Simulation summary

At the rigid-ion Morse (force field) level, K2NiF4-type dicalcium silicate shows a mean atomic volume of 11.0 Å³ per atom. In the lab, Ca2SiO4 (P21/c) shows a volume of 12.32 Å³/atom (diffraction).
According to SevenNet-0 (machine-learned potential), the (100) surface of beta-WB (Cmcm) (7.9 Å film) has a surface energy per unit area of 3.04 J/m2.
At the PBEsol level, the (001) surface of Mg2Pd2Ga3 (C2/m) (18.6 Å film) shows a surface energy per unit area of 1.36 J/m2.
According to LDA, the (010) surface of InSeO3F (P21/m) (10.2 Å film) (remark: doubtful: it includes the strain energy of another functional's geometry) has a surface energy per unit area of 0.46 J/m2.
At the r2SCAN level, a neutral As vacancy defect (VAs) in BaTiAs₂O₈ (P3̄) (36-atom supercell) shows a mean radial shift ⟨Δr⟩ of the defect's first neighbours (negative if inward) of -0.415 Å and a maximum displacement of a host atom from its unrelaxed position of 1.673 Å.
At the LDA level, a neutral Te vacancy (next to 1 Ge, 1 Sb and 2 Sc) in ScGeSbTe4 (P1) (28-atom cell, from the pure elements) (remark: doubtful: it includes the strain energy of another functional's geometry) shows a formation energy E_f of 1.59 eV.
At the PET-MAD-S 1.6 (machine-learned potential) level, Sc₆In₂N (Fm3̄m) shows a G_Hill of 46.90 GPa, a Hill Young's modulus EH of 116.4 GPa, an elastic constant C11 of 118.1 GPa, an elastic constant C12 of 53.10 GPa, an elastic constant C44 of 59.98 GPa and a Poisson's ratio (Hill) of 0.241.
According to PBEsol+DMFT, Nb-site Zr (ZrNb) in 1T-niobium diselenide (P3̄m1) (doped with 25% zirconium) has a long-time d-shell moment in the paramagnet (maximum over sites) of 0.178 μB and an instantaneous d-shell moment (maximum over sites) of 1.709 μB.
At the r²SCAN+SOC level, a neutral N vacancy in ScHfN2 (P63/mmc) (32-atom cell) shows a D(E) averaged from about 0.4 eV below to about 0.4 eV above EF of 0.283 states/eV per atom.
According to AM05, a neutral Pb vacancy defect (VPb) (site 3 of 4) in Pb₄Sn₃S₇ (Imm2) (relative to the pure elements, supercell of 28 atoms) (remark: doubtful: it includes the strain energy of another functional's geometry) has a formation energy E_f of 1.47 eV.
According to r2SCAN, neutral Ge on the Fe site (GeFe) in FeCo₅Ge₃ (P6₃/mcm) (36-atom supercell) has a mean radial shift ⟨Δr⟩ of the defect's first neighbours (negative if inward) of 0.009 Å and a maximum displacement of a host atom from its unrelaxed position of 0.120 Å.
According to HSE06, neutral Ga on the Co site (GaCo) in BaCo₂Ga₉ (P6/mmm) (24-atom supercell) has a D(E) averaged from about 0.4 eV below to about 0.4 eV above EF of 0.278 states/eV per atom.
At the PBEsol level, the (100) surface plane of CdHg₂SeTe₂ (Imm2) (thickness t = 4.5 Å) shows a surface energy per unit area of 0.19 J/m2.
According to PET-OMAD-S (machine-learned potential), Sn₂Pb₃SeTe₄ (I4/mmm) has a mean atomic volume of 31.5 Å³ per atom.
At the HSE06 level, the (001) surface plane of Sr₃MgIn (Cmcm) (thickness t = 5.8 Å) shows a D(E) averaged from about 0.2 eV below to about 0.2 eV above EF of 0.646 states/eV per atom.
At the HSE06 level, Sc-site Lu (LuSc) (site 2 of 2) in LaY₃Sc₄O₁₂ (Pm) (1 of 8 replaced) shows a theoretical largest energy gap near the Fermi level of 6.093 eV and a theoretical E_LUMO − E_HOMO of 6.093 eV.
According to vdW-DF-cx, the (100) surface plane of Y₂VAsO₈ (I4̄m2) (thickness t = 7.1 Å) has a theoretical minimum vertical band gap of 3.573 eV.
At the r²SCAN+rVV10 level, the (100) surface of BaMg2AuSi (I4mm) (9.1 Å film) shows a D(E) averaged from about 0.2 eV below to about 0.2 eV above EF of 0.462 states/eV per atom.
According to PBEsol, O-site N (NO) (3-fold site) in SrTi₂Nb₂O₆ (Cmmm) (1 of 18 replaced) has a substitution energy of 3.09 eV.
According to MS0, RbNa2Bi (Pmmn) has a theoretical E_LUMO − E_HOMO of 0.117 eV.
According to vdW-DF-C09, a 2D slab of ScGeSe₃ (Cmc2₁) (2 ML) has a D(E) averaged from about 0.2 eV below to about 0.2 eV above EF of 0.290 states/eV per atom.
At the PBEsol level, MnCrAl₂B₂ (C2/m) shows a ρ of 4.555 g/cm³, a mean nearest-neighbor separation of 2.057 Å, a lattice parameter a of 5.642 Å, a b lattice parameter of 5.655 Å, a c-axis lattice parameter of 8.466 Å and a β (conventional cell) of 99.82 deg.
At the HSE06 level, TiTaC₂ (P4mm) shows a D(E) averaged from about 0.4 eV below to about 0.4 eV above EF of 0.224 states/eV per atom.
According to r²SCAN+rVV10, CaMgTe₂Mo₂O₁₂ (P4̄) has a hole conductivity effective mass (directional harmonic mean) of 2.706 m₀, a median optical excitation energy of 7.317 eV and a formation energy referenced to the P21212 phases of MgTeMoO₆ and CaTeMoO₆ of -2.028 meV atom⁻¹.